First-principles data

With PET-OMAD-S (machine-learned potential), we obtain for ordered Sn$_{0.8}$Ge$_{0.2}$Te (space group No. 139) ([001] axis strained uniaxially by +1.5%) a strain energy E$_s$ of 2.417 meV per atom and a uniaxial stress (+ tensile, − compressive) of 1.652 GPa.
Calculations on RuCu$_3$Al$_3$ intermetallic (space group No. 160) with HSE yield a ΔE$_f$ of -0.2 eV/atom.
With SevenNet-0 (machine-learned potential), we obtain for manganese cadmium germanide (Mn$_3$CdGe$_2$) (space group No. 191) a minimum optical phonon frequency ω$_{min}$ at the Γ point (imaginary modes negative) of 45.55 cm^-1.
With HSE, we obtain for K$_3$Ba$_6$SbAs$_2$O$_3$ (space group No. 12) a volumetric mass density of 4.750 g/cm3, an average nearest-neighbor distance of 2.818 Å, a lattice constant a of 12.81 Å, a unit cell dimension b of 7.541 Å, a cell length c of 9.129 Å and a lattice angle β of the conventional cell of 91.89 deg.
Calculations on Lu$_6$AsS$_4$ (space group No. 63) with SevenNet-l3i5 (machine-learned potential) (remark: without LO-TO splitting) yield a highest phonon wavenumber at q = 0 (without LO–TO splitting) of 301 cm^-1.
With GGA-PBEsol, we obtain for Ag (-1.5% isotropic strain within the (111) plane) (remark: doubtful: the k-mesh, or the interpolation on it, may be too coarse) a volume of 16 A^3/atom. As measured, unstrained Ag (Fm-3m) has a volume of 16.87 Å³/atom (diffraction).
Calculations on nickel antimonide (Ni$_3$Sb) (space group No. 221) with revTPSS yield a density of electronic states g(E) within roughly 0.2 eV on either side of the Fermi level of 0.868 states/eV per atom and a mean Fermi velocity ⟨v$_F$⟩ of 2.798 10⁵ m/s.
Calculations on Ca2In (space group P-62m) (on the lattice of Sr2In) with WC yield a density of electronic states g(E) within roughly 0.2 eV on either side of the Fermi level of 0.769 states/eV per atom.
With PET-OMat-S (machine-learned potential), we obtain for tantalum titanium silicide (TaTi$_3$Si$_2$) (space group No. 42) a ΔE$_f$ of -0.7 eV/atom.
Calculations on tin molybdenum germanide (SnMoGe$_2$) (space group No. 26) with r²SCAN yield a volumetric mass density of 7.281 g/cm3, an average nearest-neighbor distance of 2.560 Å, a lattice constant a of 3.601 Å, a unit cell dimension b of 8.344 Å, a cell length c of 5.464 Å and a mean Mo-site bond distance (CN = 4) of 2.597 Å.
With r²SCAN, we obtain for Mo$_5$Ni$_4$ intermetallic (space group No. 139) ([110] axis strained uniaxially by -1%) a volume of 13 A^3/atom.
Calculations on Ru$_4$CuGa$_5$ intermetallic (space group No. 123) with SG4 yield a ΔE$_f$ of -0.3 eV/atom.
With mBEEF, we obtain for lutetium iron silicide (LuFeSi) (space group No. 63) (remark: doubtful) a volume of 16 A^3/atom.
With r²SCAN, we obtain for Y3ZnGa2 (space group I4/mmm) (I4/mmm order with 56% unlike pairs) a volumetric mass density of 5.773 g/cm3, an average nearest-neighbor distance of 3.070 Å, a lattice constant a of 5.035 Å and a cell length c of 21.40 Å.
Calculations on C$_{11}$H$_{17}$NSe$_3$ (space group No. 1) with LDA yield an average electron effective mass of 4.00 mₑ.
Calculations on Ba$_2$Cu$_2$PAs (space group No. 187) with r²SCAN yield a lattice constant a of 4.268 Å, a cell length c of 9.217 Å, a volumetric mass density of 5.796 g/cm3, an average nearest-neighbor distance of 2.759 Å, a distance from phosphorus to the closest atom in its first coordination shell of 2.464 Å and a first-shell P bond distance (max.) of 2.464 Å.